First-principles data

Calculations on NiPd5Cd2 [I4/mmm] with PBEsol yield a density of states within about 0.2 eV of the Fermi energy of 0.987 states/eV per atom, a spin polarization P close to the Fermi level of -30.73 % and a max. atomic spin moment ms of 0.664 μ_B. With PET-OMat-S (machine-learned potential), we obtain for hexagonal Ni8AgAl3 [#187] (remark: without LO-TO splitting) a highest phonon wavenumber at q = 0 (without LO–TO splitting) of 345 cm-1. With MACE-MPA-0 (machine-learned potential), we obtain for SrMg2Cd6 [Immm] a lowest q = 0 optical phonon frequency ν_opt (minus sign if imaginary) of 43.00 cm-1. As measured, Mo0.5W0.5Se2 (monolayer, P63/mmc) has an optical gap of 1.65 eV (monolayer, 12 K, photoluminescence). Calculations on hexagonal WMoSe4 [#187] (P-6m2 atomic arrangement with 50% mixed pairs) with HSE06+D3 yield a theoretical bandgap energy of 1.5 eV. In experiments on unstrained Co (fcc, Fm-3m), the saturation moment per atom is 1.7 μB (bulk phase value). Calculations on Co [Fm-3m] (-3% uniaxial strain along [001], other dimensions held) with PBEsol yield a net magnetic moment μ of 1.6 μB/atom. Calculations on orthorhombic Zr3Bi2Sn [#63] with PET-OMAD-S (machine-learned potential) (remark: without LO-TO splitting) yield a highest phonon wavenumber at q = 0 (without LO–TO splitting) of 194 cm-1. Calculations on tetragonal CoAuAgIn [#119] (pressure: 3 GPa) with PBEsol yield a mean atomic volume of 16 Å3/atom. Calculations on Pb7SSe4Te2 [R-3m] (+0.8% uniaxial strain along [11-20]) with r²SCAN yield a strain energy of 0.324 meV/atom and a uniaxial stress (+ tensile, − compressive) of 0.442 GPa. With HSE06, we obtain for monoclinic Ca4MgCdP2As2 [#8] ((001) in-plane biaxial strain of +1%) an a-axis lattice constant of 16.20 Å, a b-axis length of 4.274 Å, a lattice parameter c of 7.221 Å, a crystal density of 3.381 g/cm³, an average nearest-neighbor distance ⟨dNN⟩ of 2.737 Å and a shortest P–neighbor distance in the first coordination shell of 2.546 Å. Calculations on Ti3SSe3Te2 [P3m1] with r2SCAN+D3(BJ) yield a density of states within about 0.2 eV of the Fermi energy of 0.337 states/eV per atom. With MACE-MPA-0 (machine-learned potential), we obtain for monoclinic VSn3S4Te4 [#5] (remark: without LO-TO splitting) a highest phonon wavenumber at q = 0 (without LO–TO splitting) of 275 cm-1. With SCAN+rVV10, we obtain for tetragonal Rb5AuO2Se [#123] a mean atomic volume of 32 Å3/atom. Calculations on monoclinic Ba2CN2Cl2 [#12] with HSE06 (remark: doubtful: it includes the strain energy of another functional's geometry) yield an enthalpy of formation of -1.7 eV per atom. Calculations on cubic CaSnS2 [#227] with PBEsol yield an enthalpy of formation of -1.3 eV per atom. Calculations on tetragonal Pb3Ti2O5F4 [#139] (pressure: 8 GPa) with r²SCAN yield a volume change of -5.563 %. Calculations on tetragonal Mg5Se4Te [#139] with WC yield an electron effective mass m* of 0.32 m₀. Calculations on CsScFe2F10 [Pmma] with PBE+U yield a theoretical gap between occupied and unoccupied bands at the sampled k-points (may overestimate the band gap, reported as 0 below 0.1 eV) of 3.31 eV. Experimentally, La3NbO7 (Cmcm) has a volume of 15.01 Å³/atom (diffraction). Calculations on orthorhombic La3NbO7 [#63] with SevenNet-l3i5 (machine-learned potential) yield a mean atomic volume of 15 Å3/atom. Calculations on orthorhombic Ca4AgAuO6 [#63] (pressure: 20 GPa) with PET-OMAD-S (machine-learned potential) yield a mean atomic volume of 12 Å3/atom. With PBEsol+DMFT, we obtain for VO2 [Fmm2] (on the lattice of TaO2) a highest long-lived on-site d-electron moment in the paramagnetic (PM) phase of 0.585 μ_B, a max. d-shell μ_inst of 1.626 μ_B and a mass enhancement m*/m of 1.998. Calculations on tetragonal TiNiCo6 [#123] (P4/mmm atomic arrangement with 33% mixed pairs) with N12 (remark: doubtful: it includes the strain energy of another functional's geometry) yield a relative energy vs. Fm-3m ordering of -20.87 meV/atom. Calculations on hexagonal TiCoGe [#194] with r²SCAN yield a density of states within about 0.2 eV of the Fermi energy of 0.819 states/eV per atom and a relative energy E_rel (reference: P-62m structure) of 94.14 meV/atom. Calculations on rhombohedral Ba3ZnSe4 [#167] (+1.6% strain along [0001], no Poisson relaxation) with GW (G₀W₀@HSE06) yield a theoretical bandgap energy of 3.1 eV. Calculations on tetragonal Nb2VW [#123] with HSE06 yield an enthalpy of formation of 0.0 eV per atom. Calculations on trigonal In5AlN3As3 [#156] (with the lattice vectors of In5AlN3P3) with LDA yield a density of states within about 0.4 eV of the Fermi energy of 0.090 states/eV per atom. Calculations on tetragonal Be2CdZnSe4 [#121] with PET-OMat-S (machine-learned potential) yield a K0 of 60 GPa. Calculations on rhombohedral Na2InBiI6 [#146] ((0001) in-plane biaxial strain of -0.5%) with HSE06 yield a theoretical Eg (direct) of 2.247 eV, a reciprocal of the direction-averaged inverse hole effective mass of 0.440 m₀, a strain energy of 0.148 meV/atom and a direction-averaged in-plane stress σip (positive for tension) of -0.083 GPa. With HSE06, we obtain for rhombohedral Sc2SbSe [#166] ((11-20) in-plane biaxial strain of -1.2%) a mean atomic volume of 22 Å3/atom. Calculations on orthorhombic Mg4NiRhRu2Sb4 [#23] with PBEsol yield a crystal density of 6.925 g/cm³, an average nearest-neighbor distance ⟨dNN⟩ of 2.680 Å, an a-axis lattice constant of 6.003 Å, a b-axis length of 6.105 Å, a lattice parameter c of 12.41 Å and a mean distance d_avg of the 12 nearest atoms from the Ru site of 2.816 Å. Calculations on trigonal InGa4AlN6 [#143] with PBEsol yield an electron effective mass m* of 0.17 m₀. With r2SCAN-L, we obtain for hexagonal Mn5Co [#189] (sheared by +4.5% between the [0001] and [11-20] axes) a density of states within about 0.2 eV of the Fermi energy of 1.305 states/eV per atom. Calculations on monoclinic Pt5Ni4 [#12] with r²SCAN yield a net magnetic moment μ of 0.6 μB/atom.